DFT results

When SiGe in P3m1 is calculated with DFT (PBEsol), the elastic stiffness coefficient c33 is 180.4 GPa and the elastic stiffness coefficient c44 is 46.89 GPa.
When tetragonal aluminum phosphate in #82 (+1% isotropic strain within the (001) plane) is calculated with r2SCAN meta-GGA, the E_strained − E_unstrained is 0.329 meV per atom and the average in-plane stress (tensile positive) is 0.340 GPa.
We ran DFT (PBEsol) on Mg2CrMoO8 in Amm2 and found that its atomic volume is 13 Å3/atom.
When orthorhombic Sc2Ag2TeSe3 in #42 (using the Ag2In2TeSe3 cell parameters) is calculated with r2SCAN meta-GGA, the Debye temperature from elastic constants is 145.2 K.
We ran HSE06 hybrid DFT on tetragonal Zr3PbSr2O9 in #123 (under 4 GPa pressure) and found that its calculated electronic band gap is 4.2 eV.
We ran rigid-ion Morse (force field) on ScAlO3 in R3c (+2% biaxial strain in the (0001) plane) and found that its E_strained − E_unstrained is 11.66 meV per atom and its average in-plane stress (tensile positive) is 9.087 GPa.
When a freestanding sheet of Zr4S5Se3 (in-plane ε_xx = ε_yy = +0.8%) is calculated with RPBE, the ionisation energy is 5.8 eV.
When hexagonal phosphorus triiodide in #173 is calculated with HSE06@PBE, the calculated minimum vertical band gap is 2.773 eV.
When monoclinic Ga6P4AsSb in #8 is calculated with r2SCAN meta-GGA (remark: doubtful: it includes the strain energy of another functional's geometry), the enthalpy of formation is -0.4 eV/atom.
When trigonal ZnCaO2 in #156 (-4.5% isotropic strain within the (11-20) plane) is calculated with DFT-LDA, the ε_zz (z normal to the (11-20) plane) is 6.751 %.
When monoclinic Zr2Hf3N5 in #12 (uniaxially strained by -1% along [100]) is calculated with r2SCAN meta-GGA, the calculated electronic band gap is 0.0 eV.
When ZrTi2GeO8 in P2 (+1.5% uniaxial strain along [010]) is calculated with GLLB-SC (remark: doubtful), the orientationally averaged effective hole mass (harmonic average) is 3.626 m_e.
We ran DFT-LDA on L12 trinickel silicide (remark: doubtful) and found that its density of states N(E) averaged over approximately E_F ± 0.2 eV is 0.426 states/eV per atom.
We ran HSE06 hybrid DFT on orthorhombic HgPb2Se2Te in #71 and found that its calculated electronic band gap is 0.0 eV.
When trigonal AlGa3N4 in #156 (+2% isotropic strain within the (0001) plane) is calculated with DFT (PBEsol), the E_strained − E_unstrained is 11.58 meV per atom and the average in-plane stress (tensile positive) is 8.057 GPa.
When ZrNbN2 in P4/mmm (-4.5% biaxial strain in the (001) plane) is calculated with DFT (PBEsol), the calculated electronic band gap is 0.0 eV.
When hexagonal aluminum arsenide in #194 is calculated with PET-MAD-S 1.6 (machine-learned potential), the atomic volume is 22 Å3/atom. Measurements on AlAs (F-43m) find a volume of 22.67 Å³/atom (diffraction).
When rhombohedral Al5PAs4 in #160 is calculated with GFN1-xTB (tight binding), the atomic volume is 22 Å3/atom.
When rhombohedral Ge3Si3N8 in #146 (+2% isotropic strain within the (10-10) plane) is calculated with HSE06@PBE, the calculated electronic band gap is 4.1 eV.
When NaBiTi2O6 in P4mm (+1.5% biaxial strain in the (001) plane) is calculated with r2SCAN meta-GGA (remark: doubtful), the conduction-band effective mass is 0.87 m_e.
When monoclinic Ir3Mn3La2Ge4 in #10 (-0.75% isotropic strain within the (001) plane) is calculated with MACE-MPA-0 (machine-learned potential), the atomic volume is 18 Å3/atom.
We ran GLLB-SC on trigonal Be3Cd3S5Se in #156 (uniaxially strained by +1% along [0001]) and found that its conduction-band effective mass is 0.28 m_e.
When rhombohedral zinc metastannate in #161 (+3% isotropic strain within the (0001) plane) is calculated with DFT (PBE) (remark: doubtful), the orientationally averaged effective hole mass (harmonic average) is 2.824 m_e.
We ran DFT (PBEsol) on rhombohedral CuNb in #166 and found that its enthalpy of formation is 0.3 eV/atom.
When CsGaF4 in I-4m2 is calculated with DFT (PBEsol), the orientationally averaged effective hole mass (harmonic average) is 5.438 m_e, the elastic stiffness coefficient c11 is 32.79 GPa, the elastic stiffness coefficient c12 is 9.00 GPa, the elastic stiffness coefficient c13 is 12.21 GPa and the elastic stiffness coefficient c33 is 22.63 GPa.
When antiperovskite Sc3InN in Pm-3m is calculated with DFT (PBEsol) (remark: without LO-TO splitting), the highest Γ-point phonon frequency is 488 cm⁻¹.
We ran DFT (PBEsol) on cubic HgAgH3 in #221 and found that its enthalpy of formation is 0.6 eV/atom.
When monoclinic MoCrN2 in #8 (-1.2% isotropic strain within the (100) plane) is calculated with DFT (PBEsol) (remark: doubtful: the cells may differ in a second way, such as a distortion that only some of them made, so their differences needn't come from the stated change), the avg. NN distance r_NN is 2.017 Å, the d_min(Mo–first shell) is 2.049 Å and the longest Mo bond length in the first coordination shell is 2.161 Å.
We ran PET-OMat-S (machine-learned potential) on TlCuZrN2 in P-4m2 and found that its lowest optical-branch frequency at the BZ center (negative for an imaginary mode) is 34.75 cm⁻¹.
We ran DFT (PBEsol) on trigonal Al2InSb3 in #156 (uniaxially strained by -0.5% along [0001]) and found that its lowest optical-branch frequency at the BZ center (negative for an imaginary mode) is 35.13 cm⁻¹.
When hexagonal HfCs2PCl in #187 is calculated with HSE06 hybrid DFT (remark: doubtful: the gap is so narrow that the bands may be crossed or inverted), the calculated minimum vertical band gap is 0.116 eV.
We ran DFT (PBEsol) on tetragonal Sc2YN3 in #139 (-2.25% isotropic strain within the (110) plane) and found that its atomic volume is 12 Å3/atom.